DFT results

TaSn (P-6m2)
functional: AM05
electronic density of states near the Fermi level (within about 0.4 eV): 1.167 states/eV per atom

HfZr2SnSe8 (Cm)
functional: PBE+D3(BJ)
electronic density of states near the Fermi level (within about 0.4 eV): 0.166 states/eV per atom

CuInI4 (P-3m1), -1.2% biaxial strain in the (0001) plane
functional: PBE+D3(BJ)
remark: doubtful
electronic density of states near the Fermi level (within about 0.4 eV): 0.764 states/eV per atom

Lu₄CoSn₈ (Pmm2), (001) biaxial strain, ε∥ = +1%, ε⊥ = 0
functional: r²SCAN
electronic density of states near the Fermi level (within about 0.4 eV): 0.474 states/eV per atom
elastic strain energy: 2.125 meV per atom
mean in-plane normal stress in the tension-positive convention: 1.696 GPa

PtBiSb (R3), (0001) biaxial strain, ε∥ = -1.5%, ε⊥ = 0
functional: r²SCAN
electronic density of states near the Fermi level (within about 0.4 eV): 0.215 states/eV per atom
elastic strain energy: 8.283 meV per atom
mean in-plane normal stress in the tension-positive convention: -3.804 GPa

La₂Ru₆InSi₃ (Pmm2), uniaxial [001] strain of -1.5%
functional: RPBE
electronic density of states near the Fermi level (within about 0.4 eV): 0.817 states/eV per atom

SrRuO3 (P4/mmm)
functional: PBEsol
electronic density of states near the Fermi level (within about 0.4 eV): 0.660 states/eV per atom
maximum spin magnetic moment on a single atom: 1.020 Bohr magnetons
experimental value: SrRuO3 (Pnma): ordered moment = 1.4 μB (for Ru, neutron powder diffraction)

Nb₄S₃Se₃Te₂ (P3m1)
functional: PBE+D3(BJ)
remark: doubtful
electronic density of states near the Fermi level (within about 0.4 eV): 0.775 states/eV per atom

CoPtNi₂Si₄ (P2₁/m), -1.6% equibiaxial strain in (001)
functional: PBE
electronic density of states near the Fermi level (within about 0.4 eV): 0.313 states/eV per atom
elastic strain energy: 6.571 meV per atom
mean in-plane normal stress in the tension-positive convention: -5.168 GPa

Hf₂WMo₃N₆ (P3m1), -2.25% equibiaxial strain in (0001)
functional: optB88-vdW
electronic density of states near the Fermi level (within about 0.4 eV): 0.339 states/eV per atom

AuCuSn₂ (P3̄m1), +1% equibiaxial strain in (0001)
functional: RPBE
electronic density of states near the Fermi level (within about 0.4 eV): 0.362 states/eV per atom
elastic strain energy: 1.685 meV per atom
mean in-plane normal stress in the tension-positive convention: 1.175 GPa

NbCr2RuCN (Pm)
functional: PBE
electronic density of states near the Fermi level (within about 0.4 eV): 0.689 states/eV per atom

B7N4P3 (R3m)
functional: PBE
electronic density of states near the Fermi level (within about 0.4 eV): 0.039 states/eV per atom

Ta₄Co₆RhCu (Cm), 3 GPa
functional: PBEsol
electronic density of states near the Fermi level (within about 0.4 eV): 1.260 states/eV per atom
degree of spin polarisation around EF: -7.65 %
maximum spin magnetic moment on a single atom: 0.846 Bohr magnetons

MnCo₂NiAl₄ (Pmmm), Pmmm-ordered
functional: PBE
electronic density of states near the Fermi level (within about 0.4 eV): 0.505 states/eV per atom
degree of spin polarisation around EF: -26.44 %
maximum spin magnetic moment on a single atom: 1.287 Bohr magnetons

WSnTe4 (Pmn21)
functional: r²SCAN+rVV10
electronic density of states near the Fermi level (within about 0.4 eV): 0.492 states/eV per atom